DFT results

When CuB2GeO6 in R-3 is calculated with HSE, the largest local spin magnetic moment μ_spin is 0.833 μ_B. When MoRe2B4 in Immm (on the lattice of MoMn2B4) is calculated with r²SCAN, the density of electronic states g(E) within roughly 0.2 eV on either side of the Fermi level is 0.427 states/eV per atom. When Cs3RbOI2 in Immm is calculated with MACE-MPA-0 (machine-learned potential) (remark: without LO-TO splitting), the highest optical phonon frequency at Γ is 211 cm^-1. We ran GGA-PBEsol on SrYMg4Pt2 in Amm2 and found that its density of electronic states g(E) within roughly 0.2 eV on either side of the Fermi level is 0.573 states/eV per atom. We ran GGA-PBEsol on Mg2ScMoO6 in C2/m and found that its V/N is 10.9 A^3/atom. We ran Stillinger-Weber (force field) on wurtzite CdTe in P63mc (remark: without LO-TO splitting) and found that its highest optical phonon frequency at Γ is 204 cm^-1. In experiments on CdTe (F-43m), the highest zone-centre phonon is 141 cm⁻¹ (Raman scattering). We ran GGA-PBEsol on Cs2N3I in P4/mbm and found that its computed direct band gap is 4.128 eV. We ran PET-OMat-S (machine-learned potential) on RuCu3Al5 in I-4m2 (-2.4% uniaxial strain along [100]) and found that its V/N is 15.7 A^3/atom. We ran HSE on MoP2 in Cmc21 (+0.8% biaxial strain in the (001) plane) and found that its V/N is 14.6 A^3/atom. When Ca2IrGaO6 in C2/m (+0.75% biaxial strain in the (010) plane) is calculated with MACE-MPA-0 (machine-learned potential), the strain energy per atom is 1.025 meV/atom and the mean in-plane stress σ_∥ (positive = tensile) is 1.860 GPa. We ran HSE on Mg2RhAl3 in R-3m and found that its lowest zone-center optical phonon frequency (negative if imaginary) is 99.22 cm^-1. We ran r²SCAN on YTaN2O in Fmmm and found that its directional harmonic mean hole mass ⟨1/m_h*⟩⁻¹ is 0.360 mₑ. When AlB6As7 in R3 is calculated with r²SCAN, the V/N is 14.9 A^3/atom. When C3H20N4Se10 in Fmm2 is calculated with HSE06+D3, the computed direct band gap is 1.971 eV. When gamma-ZrH (+1.6% biaxial strain in the (001) plane, other dimensions held) is calculated with GGA-PBEsol (remark: without LO-TO splitting), the highest optical phonon frequency at Γ is 1295 cm^-1. When Na3Ba3Sb2Bi in P-62m is calculated with GGA-PBEsol, the Hill shear modulus is 19.27 GPa, the Young's modulus (Voigt–Reuss–Hill average) is 47.03 GPa, the elastic constant C11 is 47.17 GPa, the elastic constant C12 is 13.89 GPa and the elastic constant C13 is 18.57 GPa. We ran HSE on Mg2Sn2SbPAs2 in P1 and found that its lattice parameter along the a axis is 6.145 Å, its lattice constant b is 6.155 Å, its length of lattice vector c is 12.01 Å, its density is 4.304 g cm⁻³ and its mean NN distance is 2.605 Å. We ran r²SCAN on an ultrathin sheet of ordered BiOCl0.5Br0.5 (-2% biaxial strain in its plane) and found that its mean NN distance is 2.571 Å, its out-of-plane distance between the outermost atoms is 5.655 Å, its distance from bismuth to the closest atom in its first coordination shell is 2.303 Å and its first-shell Bi bond distance (max.) is 2.304 Å. We ran r²SCAN on NiIn5 in I4/mcm (-0.75% biaxial strain in the (001) plane) and found that its V/N is 22.1 A^3/atom. We ran GGA-PBEsol on CsAlS2 in C2/c (-2.25% uniaxial strain along [010], other dimensions held) and found that its effective mass of electrons is 0.32 mₑ. When Ti5MoFe6 in Immm is calculated with v2-sregTM, the computed VBM–CBM gap is 0.00 eV. We ran PET-OMAD-S+D3(BJ) (machine-learned potential) on MgZn5S6 in C222 (-3% uniaxial strain along [001]) and found that its strain energy per atom is 2.440 meV/atom and its applied uniaxial stress (σ > 0 for tension) is -1.326 GPa. We ran r²SCAN on Sn7Si5 in Pm and found that its ΔE_f is 0.15 eV per atom. When TaCu3 in Fm-3m is calculated with r²SCAN, the density is 11.82 g cm⁻³, the mean NN distance is 2.569 Å, the lattice parameter along the a axis is 5.933 Å and the average of the 8 shortest interatomic distances from the Ta site is 2.569 Å. We ran GGA-PBEsol on Fr2Pt2Br3Cl3 in R-3m (remark: doubtful: a missing or small moment may come from starting with too little spin, or none) and found that its density of electronic states g(E) within roughly 0.2 eV on either side of the Fermi level is 0.245 states/eV per atom. When Cs2MnCl4 in I4/mmm is calculated with r²SCAN+rVV10 (remark: not the ground state), the directional harmonic mean hole mass ⟨1/m_h*⟩⁻¹ is 0.639 mₑ and the largest local spin magnetic moment μ_spin is 4.579 μ_B. In the lab, it shows an ordered moment of 4.9 μB (α (low-temperature, K2NiF4 type), for Mn, 4.2 K, neutron diffraction). When SrCoHgGa2 in P4/mmm is calculated with MACE-MPA-0 (machine-learned potential), the V/N is 22.0 A^3/atom. We ran rev-vdW-DF2 on SO3 in Ama2 and found that its V/N is 13.0 A^3/atom. When SO3 (Pna21) is measured, the volume is 14.49 Å³/atom (diffraction). We ran GGA-PBEsol on CuLi8 in I4/mmm and found that its ΔE_f is 0.03 eV per atom. We ran optB86b-vdW on ordered HfGa0.75Al0.25 in Pmm2 (remark: doubtful: it includes the strain energy of another functional's geometry) and found that its ΔE_f is -0.49 eV per atom. When CoNi2Ag3In6 in Pm is calculated with r²SCAN, the ΔE_f is 0.01 eV per atom. We ran TM on ScNbCo4 in F-43m and found that its computed VBM–CBM gap is 0.00 eV.